DFT results

At the OFR2 level, trigonal C3MoSiTi in P3m1, No. 156 shows an average DOS within approximately ±0.4 eV of the Fermi level of 0.240 states/eV per atom.
According to DD-RSH-CAM, the neutral point defect S_Te (site 1 of 4) in monoclinic Pb5S2SnTe4 in Pm, No. 6 (24-site supercell) has a computed maximum bandgap in the neighbourhood of the Fermi energy of 0.624 eV and a computed energy gap between occupied and unoccupied states of 0.624 eV.
At the GGA-PBEsol level, the neutral point defect O_i in orthorhombic MnO8Sb2Sn in Cmmm, No. 65 (supercell size: 24 atoms, reference: pure elements) (remark: not the ground state) shows a formation energy E_f of 2.2 eV.
At the r²SCAN level, the (100) face of monoclinic Au6CrPd2 in C2/m, No. 12 (11.5 Å thick) (remark: not the ground state) shows an E_vac − EF of 4.9 eV.
At the GGA-PBEsol level, a (11-20) film of BIr (~14 Å thick, outermost Ir replaced by Rh) shows an E_vac − EF of 5.1 eV.
At the SevenNet-0 (machine-learned potential) level, a neutral N vacancy (site 1 of 4) in Sc7AlN8 in P2/m (32-atom cell, from the pure elements) shows a formation energy E_f of 3.4 eV.
At the HSE level, the (100) face of tetragonal Ba2FO3Y in P4/nmm, No. 129 (8.7 Å thick) shows an E_vac − E_VBM of 4.6 eV.
At the r²SCAN level, the (110) face of tetragonal Al5Co4Pd in P4/mmm, No. 123 (4.0 Å thick) (remark: doubtful) shows an average DOS within approximately ±0.2 eV of the Fermi level of 0.932 states/eV per atom.
At the HSE level, Cr substituting for Mo (site 3 of 4) in Mo2SSe3 in Pmm2 (1 in 8) (remark: doubtful: it includes the strain energy of another functional's geometry) shows an energy of substitution of 2.1 eV.
According to HSE12s, the (001) surface of Pd4Ag5 in I4/mmm (6.0 Å film) (remark: doubtful: it includes the strain energy of another functional's geometry) has a surface energy γ of 1.1 J m⁻².
At the MS1 level, BaNi4O8 in R-3m shows a maximum spin magnetic moment on a single atom of 1.610 μB.
According to HSE, the point defect Tl_Sn in monoclinic Cs2S4Sn2Sr in C2/m, No. 12 (site fraction 1/6) (remark: doubtful: it includes the strain energy of another functional's geometry) has an energy of substitution of 0.5 eV.
According to r²SCAN, the (001) face of orthorhombic NiScTi in Pnma, No. 62 (11.0 Å thick) has an average DOS within approximately ±0.2 eV of the Fermi level of 0.937 states/eV per atom.
According to r²SCAN, the (11-20) surface of NaInSe2 in R-3m (4.0 Å film) has an E_vac − E_VBM of 5.8 eV.
At the GGA-PBEsol level, SrB2C2 in I4/mcm shows an average volume per atom of 12 A^3/atom.
According to vdW-DF2, the (100) surface of Nb2PdSi2 in P4/mbm (12.8 Å film) has an E_vac − EF of 4.1 eV.
According to rSCAN, the point defect N_C (site 2 of 7) in rhombohedral C7Si6Ta in R3m, No. 160 (with 14.3% nitrogen) has an average DOS within approximately ±0.4 eV of the Fermi level of 0.153 states/eV per atom.
At the r²SCAN level, Co2Sb3 in R-3c (remark: doubtful: the average over energy may be far from the value at the Fermi level itself, and can even change the other way) shows an average DOS within approximately ±0.4 eV of the Fermi level of 0.650 states/eV per atom.
According to r²SCAN, the point defect Zr_Ta in cubic Ta3W5 in Im-3m, No. 229 (site fraction 1/12) has an average DOS within approximately ±0.4 eV of the Fermi level of 0.613 states/eV per atom.
At the mBEEF level, tetragonal CoPd3 in I4/mmm, No. 139 shows an average DOS within approximately ±0.2 eV of the Fermi level of 0.964 states/eV per atom, a mean carrier speed at the Fermi energy of 3.440 10⁵ m/s, a spin polarisation of the electronic states near the Fermi level of -63.54 % and a maximum spin magnetic moment on a single atom of 2.230 μB. When CoPd3 (alloy, Fm-3m) is measured, the ordered moment is 2 μB (for Co, neutron diffuse scattering).
According to r²SCAN, AgAl in Fd-3m has an average volume per atom of 16 A^3/atom. Experimentally, AgAl (R-3m) has a volume of 17.18 Å³/atom (diffraction).
According to LDA, a (0001) film of AgRu2Y4 (around 8 Å in thickness, indices relative to the ordered structure's axes) has an E_vac − EF of 2.8 eV.
According to GGA-PBEsol, orthorhombic As2GaIn in Cmmm, No. 65 has an average volume per atom of 27 A^3/atom.
At the GGA-PBEsol level, the point defect Al_Co (site 2 of 2) in α-Co2Si (site fraction 1/16) shows a cell length a of 4.863 Å, a unit-cell edge length b of 3.665 Å, a c-axis lattice parameter of 7.044 Å, an average bond length at the dopant site (13 nearest neighbors) of 2.535 Å and a per-atom volume change ΔV/V0 of 2.057 %.
According to GGA-PBEsol, the neutral point defect V_Si (site 6 of 6) in monoclinic Ge2Si3Sn2 in Cm, No. 8 (42-site supercell) has a computed energy gap between occupied and unoccupied states of 0.000 eV.
According to optB86b-vdW, orthorhombic Cr3Mn2V3 in Pmmm, No. 47 has an average DOS within approximately ±0.4 eV of the Fermi level of 0.647 states/eV per atom.
At the SevenNet-l3i5 (machine-learned potential) level, Nb6CP2 in C2/m shows an arithmetic mean of the Voigt and Reuss shear moduli of 56.58 GPa, a VRH Young's modulus of 152.5 GPa, a Poisson's ratio νH in the Hill approximation of 0.347, a longitudinal wave velocity of the polycrystalline aggregate of 5.683 km/s, a S-wave velocity of the polycrystalline material of 2.748 km/s and a Debye temperature ΘD from the average sound velocity of 368.4 K.
At the r2SCAN+SOC level, tetragonal Hf2N5Zr3 in I4/mmm, No. 139 shows an average DOS within approximately ±0.2 eV of the Fermi level of 0.315 states/eV per atom.
At the BLYP+SOC level, the (10-10) face of hexagonal PtSnU in P-62m, No. 189 (12.6 Å thick) shows a total magnetic moment per atom of 0.8 Bohr magnetons per atom.
According to HSE, triclinic B7W6Zr in P-1, No. 2 (dopants on nearby sites) (remark: doubtful: it includes the strain energy of another functional's geometry) has a pairwise interaction energy ΔE_int (positive = repulsive) of 0.118 eV.
At the r²SCAN level, the (110) surface of Zr2N in I41/amd (7.9 Å film) shows an average DOS within approximately ±0.2 eV of the Fermi level of 0.734 states/eV per atom.
According to GGA-PBEsol, Al substituting for B in TiB in Pnma (1 in 16) has an average DOS within approximately ±0.4 eV of the Fermi level of 0.543 states/eV per atom.